[DFT (r2SCAN)] Hf-Ti-Mn-Rh compound HfTiMnRh (P4mm), neutral Hf-on-Ti antisite defect (HfTi), 32-atom host supercell, chemical potentials taken from the elemental phases: formation energy = 0.12 eV
[PET-OMAD-S (machine-learned potential)] Ba-Sn compound BaSn3 (P63/mmc): volume = 30.6 Å³ per atom; vs lab value: volume 30.93 Å³/atom (120 K, diffraction)
[PET-MAD-S 1.6 (machine-learned potential)] AuAl (P4/nmm), (001) surface, 21.0 Å film: surface energy = 0.71 J/m²
[DFT (r2SCAN)] Sc3Cu2Zn (P-3m1), neutral Sc vacancy (next to 4 Cu and 4 Zn), 36-atom cell: mean outward shift of the defect site's first shell of neighbours = -0.510 Å, largest shift of a host atom = 0.997 Å
[HISS] zinc oxide (R3m), (11-20)-oriented surface, t_film = 6.4 Å: electron affinity = 3.61 eV; vs lab value: ZnO (P63mc): electron affinity 4.38 eV ((11-20) face)
[DFT (r2SCAN)] Hf5TaAg2 (P-4m2): density of states within about 0.4 eV of the Fermi level = 0.862 states/eV per atom, energy of mixing from Ta3Ag and Hf3Ag in the Pm-3n structure = -4.288 meV/atom
[SevenNet-l3i5 (machine-learned potential)] Mo-Rh-Co compound Mo2Rh3Co3 (P-6m2), substitutional Cu on the Co site (CuCo), 1/9 substitution: substitution energy = 0.05 eV
[PET-OMAD-S+D3(BJ) (machine-learned potential)] Ca3S4Sb2Te2 (C2/m), neutral missing Ca atom (VCa) (site 1 of 2), 33-atom host supercell, chemical potentials taken from the elemental phases: formation energy = 5.86 eV
[DFT (LDA)] strontium cobalt palladium nitride (Sr2CoPdN) (P4/mmm): density of states within about 0.4 eV of the Fermi level = 0.497 states/eV per atom
[hybrid DFT (HSE06)] titanium zinc antimonide (Ti8ZnSb2) (C2/m) (remark: doubtful: it includes the strain energy of another functional's geometry): formation energy = -0.26 eV per atom
[HSE03] ScZrSi (P4/nmm), neutral Si vacancy, 24-atom cell: density of states within about 0.4 eV of the Fermi level = 0.660 states/eV per atom
[DFT (LDA)] lanthanum rhodium boride (La2Rh5B4) (Fmmm) (remark: doubtful: it includes the strain energy of another functional's geometry): formation energy = -0.69 eV per atom
[BEEF-vdW] Fe-Co compound FeCo4 (R-3m): density of states within about 0.2 eV of the Fermi level = 1.085 states/eV per atom, spin polarisation near the Fermi level = -74.37 %, largest spin moment on one atom = 2.636 μB
[DFT (r2SCAN)] Ca-Rh-Zn compound Ca2Rh3Zn (R-3m), neutral Zn-on-Rh antisite defect (ZnRh), 24-atom host supercell, chemical potentials taken from the elemental phases: formation energy = -0.18 eV
[DFT-PBEsol] Ac2S2Te (P-3m1), (11-20)-oriented surface, t_film = 7.3 Å: surface energy = 0.73 J/m²
[DFT (r2SCAN)] CuSe2Te2 (P-1), neutral Se-on-Te antisite defect (SeTe), calculated in a cell of 30 atoms: density of states within about 0.4 eV of the Fermi level = 0.440 states/eV per atom
[DFT (r2SCAN)] titanium cobalt germanide (TiCoGe2) (P4/nmm): formation energy = -0.36 eV per atom
[DFT-PBEsol] Ba-Au-In-Ga compound Ba2Au3InGa4 (P-4m2), neutral missing Au atom (VAu) (5-fold site), 30-atom host supercell, chemical potentials taken from the elemental phases: formation energy = 1.88 eV
[PET-MAD-S 1.6 (machine-learned potential)] AsLa2P (P4/mmm): volume = 28.2 Å³ per atom
[PET-OMat-S (machine-learned potential)] Ag-Cu compound Ag2Cu (P4/mmm), neutral interstitial He (He_i), 24-site supercell, μ_Ag at the Ag-rich limit: formation energy = 1.75 eV
[PET-OMat-S (machine-learned potential)] Mn-Ni compound MnNi3 (P63/mmc): formation energy = -0.10 eV per atom
[hybrid DFT (HSE06)] Ga5PSb4 (Imm2), (100)-oriented surface, t_film = 8.5 Å: calculated band gap = 1.34 eV
[WC] hafnium cobalt germanide (Hf4Co7Ge6) (Im-3m), substitutional vanadium on the Co site (6-fold site), 7.14% V-doped: density of states within about 0.4 eV of the Fermi level = 0.525 states/eV per atom
[AM05] MgPb3S2Se2 (R-3m), (10-10)-oriented surface, t_film = 3.6 Å: calculated band gap = 0.24 eV